Simulation summary

Crystal  Symmetry  System  Functional  Remark  Result  experiment
ScMg7  R-3m  -  r2SCAN meta-GGA  -  magnetic moment per atom 0.00 μB per atom  -
Cd5HgLi2Mg2  P4mm, No. 99  -  r2SCAN meta-GGA  -  volume 19.7 Å³/atom  -
TiMoS2  P-6m2  -  r2SCAN meta-GGA  -  volume 14.6 Å³/atom  -
MgPd4PtSe  P4/mmm, No. 123  wavelength: 633, thickness: 10  PBEsol, for the best-conducting or the mean polarisation  above a zero of ε1 at 0.41 eV that is too damped to count  lowest plasmon energy for the electric field along the most conductive direction or averaged over directions 16.97 eV  -
BiLiPd  F-43m, No. 216  -  r²SCAN+rVV10  -  formation energy -0.39 eV/atom  -
Ba5Hf3O15Sb2  P4/nmm, No. 129  spin-restricted  r2SCAN meta-GGA  -  theoretical energy band gap 1.97 eV  -
β-In2S3  -  -  r²SCAN, of the electrons alone, at long wavelengths  -  birefringence Δn 0.004; refr. index 2.520  In2S3 (γ, P-3m1): refractive index = 3.06 (300 K, As-doped)
Cu2S4TiZn  I-4, No. 82  -  r2SCAN meta-GGA  -  high-frequency relative permittivity 10.42  -
NaBiF6  R-3  -  r2SCAN meta-GGA  -  volume 15.7 Å³/atom  volume = 16.36 Å³/atom (diffraction)
AuNaO2  C2/m, No. 12  -  HSE06 hybrid DFT  -  high-frequency relative permittivity 4.04; lowest optical phonon frequency at Γ 108 cm^-1; highest Γ-point phonon frequency including LO–TO splitting 704 cm^-1  -
LiWH4  I41/amd  -  r2SCAN meta-GGA  -  formation energy -0.06 eV/atom  -
Li5Zn2Si2  P-3m1  -  r²SCAN+rVV10  -  maximum directional plasma frequency ωp,max 4.12 eV; ħω_p,max − ħω_p,min 0.39 eV  -
Rb3Ta(O2)4  I-42m  -  r2SCAN meta-GGA  -  volume 16.7 Å³/atom  volume = 16.76 Å³/atom (diffraction)
FeSbSc  F-43m, No. 216  -  r2SCAN meta-GGA  -  mass per unit volume 6.08 g/cm³; energy relative to competing phases 340 meV/atom; energy of cohesion 4.15 eV/atom; D(EF) 0.39 per eV per atom  -
antifluorite Ir2P  -  -  r2SCAN meta-GGA  -  intrinsic resistivity at 300 K 3.8 uOhm cm  -
Al2MgSe4 spinel  -  -  HSE06 hybrid DFT  -  theoretical energy band gap 2.59 eV  -
BeC4O4  I-4, No. 82  -  HSE06, on the structure from r²SCAN  -  ε∞ (HSE06) 3.08  -
Na2SO4·H2O  P1, No. 1  -  DFT (PBEsol)  -  mass per unit volume 1.99 g/cm³  -
HgLi2SnTe4  I-4, No. 82  -  r²SCAN+rVV10  -  magnetic moment per atom 0.00 μB per atom  -
TlScTe2  I4/mcm  -  r²SCAN+rVV10  -  mass per unit volume 6.27 g/cm³; energy of cohesion 3.80 eV/atom  -
B2Fe2Mg  I4/mmm, No. 139  -  r2SCAN meta-GGA  -  magnetic moment per atom 0.00 μB per atom  -
SrB2H6  R3m  -  optB86b-vdW  -  mass per unit volume 2.09 g/cm³; energy relative to competing phases 25 meV/atom  -
BaMgO6Ta2  R3, No. 146  wavelength: 633, thickness: 200  PBEsol, for the best-conducting or the mean polarisation  above a zero of ε1 at 1.98 eV that is too damped to count  lowest plasmon energy for the electric field along the most conductive direction or averaged over directions 13.51 eV  -
BiCl2F  Cm, No. 8  -  vdW-DF-cx  -  magnetic moment per atom 0.00 μB per atom  -